First-principles data

[r2SCAN+rVV10] tetragonal Ag₂CsAs (space group I4₁/amd, #141): ρ = 5.20 g/cm^3, E_coh = 2.71 eV atom⁻¹
[rev-vdW-DF2] orthorhombic AuLuPbS₃ (space group Cmc2₁, #36): volume = 24.0 Å³ per atom
[r2SCAN+rVV10] K2TcI6 (space group Fm-3m): volume = 38.8 Å³ per atom; vs observed: K2TcI6 (P21/c): volume = 38.60 Å³/atom (diffraction)
[PBE] TmPd5In3 (space group P3m1) (remark: 4f moments left out): net spin moment = 0.00 μB per atom